cadmium telluride, +0.5% biaxial strain in the (001) plane by WC => hole effective mass (harmonic mean over directions) 0.127 m₀; vs measured: unstrained CdTe (F-43m): hole mass = 0.72 m_e
rhombohedral RbO₃I (R3m, #160) by WC => V/N 17.9 Å3/atom; vs measured: RbO3I (Pm-3m): volume = 18.47 Å³/atom (diffraction)
orthorhombic ordered Ga₀.₅Al₀.₅Sb (C222, #21) by PBEsol => density of states N(E) averaged over approximately EF ± 0.2 eV 0.368 states/eV per atom, mean Fermi velocity ⟨vF⟩ 10.41 10⁵ m/s, directionally averaged bare plasma frequency 7.625 eV, (ρλ)_avg over directions 10.61 10⁻¹⁶ Ω m²
cubic dicalcium germanide (Fm3̄m, #225) by PBEsol => isotropic Poisson ratio (VRH) 0.228, speed of sound (longitudinal, polycrystalline) 5.009 km s⁻¹, transverse elastic wave velocity in the polycrystal 2.972 km s⁻¹, Debye temperature derived from elastic moduli 315.2 K
L12 PtPd₃ (Pm3̄m, #221) by PBEsol (remark: doubtful) => density of states N(E) averaged over approximately EF ± 0.4 eV 1.548 states/eV per atom
β-tin silicon by MACE-MPA-0 (machine-learned potential) => V/N 15.2 Å3/atom; vs measured: Si (Fd-3m): volume = 20.02 Å³/atom (298 K, diffraction)
tetragonal ordered Cd₀.₅Hg₀.₅S (P4̄m2, #115) by PET-OMAD-S (machine-learned potential) => elastic modulus C44 24.23 GPa, isotropic Poisson ratio (VRH) 0.378, speed of sound (longitudinal, polycrystalline) 3.581 km s⁻¹, transverse elastic wave velocity in the polycrystal 1.583 km s⁻¹, Debye temperature derived from elastic moduli 181.9 K
hexagonal AuLaGe (P6₃mc, #186), +0.75% biaxial strain in the (0001) plane by r2SCAN (remark: doubtful) => density of states N(E) averaged over approximately EF ± 0.2 eV 0.151 states/eV per atom